First-principles data

Formula & Space group & System & Method & Remark & Result & expt. \\
\hline
Hf3Zr2Ni2 & C2/m & - & r²SCAN & - & calculated band-gap energy 0.00 eV & - \\
B2 YRh(2 2 1) & Pm-3m & - & LDA & - & surface energy per unit area 1.66 J m⁻² & - \\
C6Te2F12 & P21/c & - & r2SCAN+rVV10 & - & G 8 GPa; tensile modulus 20 GPa & - \\
Pr3Pd4Ge4(1 2 1) & Immm & - & r²SCAN & - & Ead (intact H2O, r2SCAN) -0.85 eV & - \\
Sc2GeO5(1 0 -1) & C2/c & - & r²SCAN & - & VBM depth below vacuum 7.59 eV & - \\
oP10-chromium tetraboride & - & - & r²SCAN & - & volume per atom 7.3 A^3/atom & CrB4 (Immm): volume 7.45 Å³/atom (diffraction) \\
SrRh2B2 & Fddd & interstitial O & r²SCAN & - & binding energy of a single interstitial O atom 2.39 eV; relaxation volume of one O interstitial 8.9 Å^3; change in the cell's net magnetic moment due to a single oxygen interstitial 0.00 μB & - \\
Zn7In16AlO32 & P-43m & - & r2SCANh & - & volume per atom 12.6 A^3/atom & - \\
TiTaSi(1 0 1) & Fddd & - & r²SCAN & - & surface energy per unit area 2.53 J m⁻² & - \\
orthorhombic barium metagermanate & - & - & HSE06 & - & calculated Eg (direct) 5.55 eV & - \\
Zr2CuSb3 & P21/m & - & r2SCAN+rVV10 & - & density ρ 7.59 g/cm³; energy above the convex hull of competing phases 76 meV atom⁻¹; cohesive energy (E_coh) 4.62 eV/atom; electronic density of states at the Fermi level N(EF) 0.36 per eV per atom & - \\
Sr4Nb5O15(2 0 -1) & C2/m & - & r2SCAN+rVV10 & - & surface energy per unit area 1.52 J m⁻² & - \\
Y16Al15CrO48 & P-1 & - & r2SCAN0 & the magnetic order is undecided & total magnetic moment per atom 0.04 μ_B/atom & - \\
LaCu3O4 & Pm-3n & - & r²SCAN & - & volume per atom 11.9 A^3/atom & - \\
Hg5SeS4 & R3m & - & r2SCAN+rVV10 & - & K0 60 GPa & - \\
YAuTe2 & P-421m & - & r²SCAN & - & calculated band-gap energy 0.50 eV & - \\
gamma-calcium orthosilicate & - & - & HSE06 & - & calculated band-gap energy 5.93 eV & - \\
Ti4CuN2(0 0 1) & Cmcm & sites: 1 & RPA, on RPBE's structures & - & adsorption energy ΔE_ads of H at the random-phase approximation (RPA) level -1.33 eV & - \\
AgCdInS3 & Pna21 & - & HSE06 & - & calculated band-gap energy 1.73 eV & - \\
Mg15PtHf8O32(2 -1 1) & P1 & - & r²SCAN & - & surface energy per unit area 0.97 J m⁻² & - \\
LaTaN3 & P21/c & - & r²SCAN & - & density ρ 8.79 g/cm³; energy above the convex hull of competing phases 59 meV atom⁻¹; cohesive energy (E_coh) 6.62 eV/atom & - \\
CuSi & Immm & isolated Ni impurity & r²SCAN & - & dissolution energy of nickel -1.04 eV; ΔH_sol(Ni) at saturation 0.02 eV; change in crystal volume on incorporating a single nickel impurity -3.1 Å^3 & - \\
MgPtBe4 & F-43m & - & r²SCAN & - & volume per atom 10.2 A^3/atom & - \\
Bi3Nb12BO36 & Cm & - & r2SCANh & - & calculated band-gap energy 3.63 eV & - \\